At the DFT-PBE level, K₂InNiP₂ in Cmce shows an a of 11.98 Å, a b-axis length of 16.89 Å and a c-axis lattice parameter of 5.744 Å.
According to DFT-PBEsol, a 2D sheet of ordered Mg₀.₅Zn₀.₅Br₂ has a ΔHf of -1.30 eV per atom.
According to DFT-r2SCAN, La₂LuAl₃O₉ in Cmmm has a maximum first-shell bond length around aluminum of 1.894 Å.
At the DFT-PBEsol level, ordered Ta₀.₅Nb₀.₅S₄ in P422 shows an atomic volume of 18.2 Å3/atom.
In the lab, unstrained K4ZnP2 (R-3m) shows a highest zone-centre phonon of 415 cm⁻¹ (powder, far-infrared absorption). According to DFT-PBEsol, K₄ZnP₂ in R-3m (in the K₄CdP₂ lattice) (remark: without LO-TO splitting) has a top zone-centre optical mode of 393 1/cm.
According to rev-vdW-DF2, CoSbH3 in Cmcm (remark: doubtful) has a b-axis length of 13.61 Å.
According to RPBE, TiTaWAl₉ in Fmm2 has an atomic volume of 15.7 Å3/atom.
Measurements on LiF (Fm-3m) at ambient pressure find a band gap of 13.7 eV (single crystal, optical absorption). According to PBE0@PBE, LiF in Fm-3m (at 5 GPa) has a calculated Eg of 13.04 eV.
At the PBE+D4 level, ordered AlP₀.₂₅As₀.₅Sb₀.₂₅ in Pmm2 shows an electron effective mass m* of 0.24 m_0.
According to DFT-r2SCAN, zinc-blende ZnS (remark: doubtful: it includes the strain energy of another functional's geometry) has a ΔE (vs. R3m phase) of -1.63 meV atom⁻¹.
Experiment gives unstrained SiO2 (phase not stated) a band gap of 9.0 eV (300 K). According to HSE03, α-cristobalite SiO₂ ((001) in-plane biaxial strain of -1.5%) has a calculated Eg of 7.18 eV.
In experiments on CaAl2 (Fd-3m), the volume is 21.49 Å³/atom (diffraction). According to DFT-PBE, MgCu2-type CaAl₂ has an atomic volume of 21.5 Å3/atom.